DFT results

GaAl3As3Sb [Cm] (ε_biax = -1% in the (100) plane) was studied in DFT-HSE06, where its frequency of the lowest Γ-point optical mode (negative values denote imaginary frequencies) equals 60.42 cm^-1.
Within r2SCAN+rVV10, Hf4RuCo [I422] is found to have a formation energy from the elements of -0.3 eV atom⁻¹.
Within vdW-DF2, Hf4N4AtBr3 [Fmm2] is found to have an orientationally averaged effective hole mass (harmonic average) of 0.527 m₀ and an enthalpy of mixing ΔH_mix from the Pmmn end members HfNAt and HfNBr of -2.120 meV atom⁻¹.
Within BLYP, BeZnPbTe3 [Cc] is found to have a calculated band gap of 1.1 eV.
Within rev-vdW-DF2, VNiSi [Imma] is found to have a DOS within ~0.2 eV of E_F of 0.824 states/eV per atom.
Hf2GaO [Cm] was studied in DFT-HSE06, where its calculated band gap equals 0.0 eV.
Ti4SiC2Sb [P-6m2] was studied in MVS, where its DOS within ~0.2 eV of E_F equals 0.480 states/eV per atom.
PdPtS4 [P2/m] was studied in rVV10, where its DOS within ~0.4 eV of E_F equals 0.270 states/eV per atom, its Γ-point frequency of the computational cell's topmost phonon branch equals 321.0 cm^-1 and its enthalpy of mixing ΔH_mix from the P-3m1 end members PdS2 and PtS2 equals 2.290 meV atom⁻¹.
Within evGW0@r2SCAN, shcherbinaite (divanadium pentoxide) (+4.5% strain applied along the [010] axis) is found to have a calculated direct gap E_g,dir of 4.266 eV. In experiments on unstrained V2O5 (Pmmn), the smallest direct gap is 2.3 eV (powder, diffuse reflectance).
Within DFT-HSE06, rutile germanium(IV) oxide is found to have a calculated band gap of 3.7 eV. Measurements on it find a band gap of 4.68 eV (rutile).
Within BLYP+D3(BJ)-ATM, BeZn3Te4 [P-43m] (+3% equibiaxial strain in (001), other strain components zero) is found to have a strain energy per atom of 15.99 meV atom⁻¹ and a direction-averaged in-plane stress σ_ip (positive for tension) of 3.023 GPa.
MgHfIrGa [F-43m] was studied in WC, where its DOS within ~0.2 eV of E_F equals 0.427 states/eV per atom and its avg. Fermi velocity v_F equals 4.614 10⁵ m/s.
BaVN3 [Cmcm] (pressure: 16 GPa) was studied in DFT-PBEsol, where its DOS within ~0.2 eV of E_F equals 0.234 states/eV per atom.
Within BEEF-vdW, ordered HgBr1.5I0.5 [Cm] (pressure: 1 GPa) is found to have a frequency of the lowest Γ-point optical mode (negative values denote imaginary frequencies) of 14.28 cm^-1.
Within DFT (LDA), NaS2F2 [C2/m] is found to have a calculated band gap of 0.0 eV.
Within BEEF-vdW, Rb2BeO2 [I4/mmm] is found to have a bulk modulus K of 25 GPa.
Within SG4, LiSr2AgO4 [P4/mmm] is found to have a calculated direct gap E_g,dir of 0.788 eV.
Pb6HgSe7 [I4/mmm] was studied in DFT-PBEsol, where its frequency of the lowest Γ-point optical mode (negative values denote imaginary frequencies) equals -33.97 cm^-1.
Within MACE-MPA-0 (machine-learned potential), ZrPdSn [P6_3mc] is found to have a frequency of the lowest Γ-point optical mode (negative values denote imaginary frequencies) of 77.16 cm^-1.
CuS2Cl [C222_1] was studied in DFT (LDA), where its formation energy from the elements equals -0.5 eV atom⁻¹.
Within DFT-HSE06, CsCaAt3 [P6_3/mmc] is found to have a calculated direct gap E_g,dir of 3.578 eV.
VCoSi [F-43m] was studied in TASK, where its effective mass of electrons equals 0.39 m₀.
Within PET-MAD-S 1.6 (machine-learned potential), MgZr3 [I4/mmm] (ε_biax = -0.75% in the (001) plane) is found to have a mean atomic volume of 23 Å^3/atom.
Within r2SCAN+SOC, Pt10GaSn [P-1] is found to have a DOS within ~0.4 eV of E_F of 0.780 states/eV per atom.